With r²SCAN, we obtain for Ho5Au2Sb (I4/mcm) a volume per atom of 25.8 Å^3/atom.
Calculations on CsMnZrS3 (Cmcm) with r2SCAN+rVV10 yield a volume per atom of 24.5 Å^3/atom.
Calculations on FrCeCdSe3 (Cmcm) with r2SCAN+rVV10 yield a volume per atom of 33.6 Å^3/atom.
Calculations on Nb5Si4 (P63/mcm) with r²SCAN yield a volume per atom of 15.7 Å^3/atom.
With r²SCAN, we obtain for Ag8AuIn2 (C2/m) a volume per atom of 18.2 Å^3/atom.
Calculations on ScVSn (P4/nmm) with r²SCAN yield a volume per atom of 20.6 Å^3/atom.
With r²SCAN, we obtain for CrRh4Ge2 (R-3m) a volume per atom of 14.5 Å^3/atom.
Calculations on Ba2Au3Sn6 (P-62m) with r²SCAN yield a volume per atom of 28.0 Å^3/atom.
With r²SCAN, we obtain for MnNiAu (Imm2) a volume per atom of 14.1 Å^3/atom.
With r²SCAN, we obtain for Ti3Cu4In (P4/mmm) a volume per atom of 14.7 Å^3/atom.
Calculations on Ca3Be2(HPO4)2(PO4)2·4H2O (P-1) with r²SCAN yield a volume per atom of 9.8 Å^3/atom. In experiments on it, the volume is 9.86 Å³/atom (diffraction).
With r2SCAN+rVV10, we obtain for C4H10AuO2PSe2 (Iba2) a volume per atom of 11.7 Å^3/atom.
With r²SCAN, we obtain for Zr2TaZn (P4/mmm) a volume per atom of 19.5 Å^3/atom.
Calculations on Sr2NiPd4Sn3 (P-4m2) with r²SCAN yield a volume per atom of 22.0 Å^3/atom.
Calculations on CaYPd4Ga2 (P-6m2) with r²SCAN yield a volume per atom of 18.9 Å^3/atom.
Calculations on Ni2P5O16 (P2/c) with r2SCAN+U yield a volume per atom of 12.8 Å^3/atom.
With r²SCAN, we obtain for Sc3Zn4Al2 (C2/m) a volume per atom of 17.6 Å^3/atom.
With r²SCAN, we obtain for Ca8Au2Bi (C2/m) a volume per atom of 32.6 Å^3/atom.
With r²SCAN, we obtain for LiPtIO6 (P-31c) a volume per atom of 11.7 Å^3/atom.
With r2SCAN+rVV10, we obtain for TeSe (Fddd) a volume per atom of 41.2 Å^3/atom.
With r²SCAN, we obtain for Cs2HfO3 (Cmcm) a volume per atom of 21.5 Å^3/atom.
Calculations on Ca3Pt2Al2 (Pbcm) with r²SCAN yield a volume per atom of 22.9 Å^3/atom.
With r²SCAN, we obtain for FeGeOS (P212121) a volume per atom of 17.9 Å^3/atom.
Calculations on Rb3InNp3S8 (R-3m) with r2SCAN+rVV10 yield a volume per atom of 29.1 Å^3/atom.